DFT results

Calculations on hexagonal Zr-Ni-Ag compound ZrNi2Ag3 [No. 191] with HSE03 yield a calculated bandgap of 0.00 eV.
Calculations on hexagonal KAs4O6I [No. 191] with vdW-DF3-opt2 yield a calculated bandgap of 2.38 eV.
With DFT-HSE06, we obtain for chalcopyrite CuBSe2 [No. 122] (+0.5% biaxial strain in the (001) plane) a calculated bandgap of 2.38 eV.
Calculations on Ta2WCB2 [Amm2] with DFT-r2SCAN yield a calculated bandgap of 0.00 eV.
With DFT-r2SCAN, we obtain for Sc4ZrTi3In4 [C2/m] a calculated bandgap of 0.00 eV.
Calculations on tetragonal iron aluminum silicide Fe5Al4Si [No. 123] with TM yield a calculated bandgap of 0.00 eV.
When Sr3SiO (Pnma) is measured, the optical gap is 0.84 eV (from a Tauc plot for a direct gap, at room temperature, by diffuse reflectance, on a pressed powder). Calculations on orthorhombic Sr3SiO [No. 74] with HISS yield a calculated bandgap of 0.69 eV.
Experiment gives Na0.5Bi0.5TiO3 (alloy, R3c) an optical gap of 3.03 eV (ceramic, direct-gap Tauc extrapolation, UV-visible Tauc plot). Calculations on orthorhombic sodium bismuth titanium oxide NaBiTi2O6 [No. 44] with DD-RSH-CAM+SOC yield a calculated bandgap of 4.13 eV.
With B1WC, we obtain for yavapaiite-type BaGeP2O8 a calculated bandgap of 6.33 eV.
Calculations on YAg2In [Fm-3m] with DFT-HSE06 yield a calculated bandgap of 0.00 eV.
In experiments on Sc2Se3 (Fddd), the band gap is 2.13 eV. Calculations on Sc2Se3 [C2/c] with GW (G0W0@PBEsol) yield a calculated bandgap of 1.75 eV.
Calculations on orthorhombic ordered CaSe0.25Te0.75 [No. 65] (+3% uniaxial strain along [010], other dimensions held) with DFT-HSE06 yield a calculated bandgap of 2.41 eV.
Calculations on orthorhombic platinum fluoride PtF4 [No. 43] with DFT-HSE06 yield a calculated bandgap of 3.40 eV.
Calculations on cubic hafnium silver sulfide HfAg3S4 [No. 215] with PBEsol+SOC yield a calculated bandgap of 0.00 eV.
Calculations on YAgTe2 [Pmm2] with DFT-r2SCAN (remark: doubtful: the gap is so narrow that the bands may be crossed or inverted) yield a calculated bandgap of 0.10 eV.
With AM05, we obtain for tetragonal Ta-W-Re compound Ta2W2Re [No. 107] a calculated bandgap of 0.00 eV.
Experimentally, SrTiO3 (Pm-3m) has a band gap of 3.2 eV (bulk). Calculations on rhombohedral strontium titanium oxide SrTiO3 [No. 148] with DFT-HSE06 yield a calculated bandgap of 5.43 eV.
With PBEsol+SOC, we obtain for cubic Sc-Au compound ScAu5 [No. 216] a calculated bandgap of 0.00 eV.
With M06-SX, we obtain for CuSnBi [F-43m] a calculated bandgap of 0.00 eV.
Calculations on hexagonal Ru-Ni compound Ru5Ni [No. 187] (at 20 GPa) with DFT-HSE06 yield a calculated bandgap of 0.00 eV.
Calculations on Ta3In [Cmmm] with SCAN+rVV10 yield a calculated bandgap of 0.00 eV.
With DFT-PBEsol, we obtain for tetragonal Zr-Ag-Ga compound ZrAgGa2 [No. 123] (+3% biaxial strain in the (001) plane) a calculated bandgap of 0.00 eV.
With DFT-HSE06, we obtain for tetragonal Ba2HfS2Te2 [No. 139] a calculated bandgap of 0.85 eV.
With DFT-HSE06, we obtain for MgCd3Ge2O8 [R-3m] a calculated bandgap of 2.74 eV.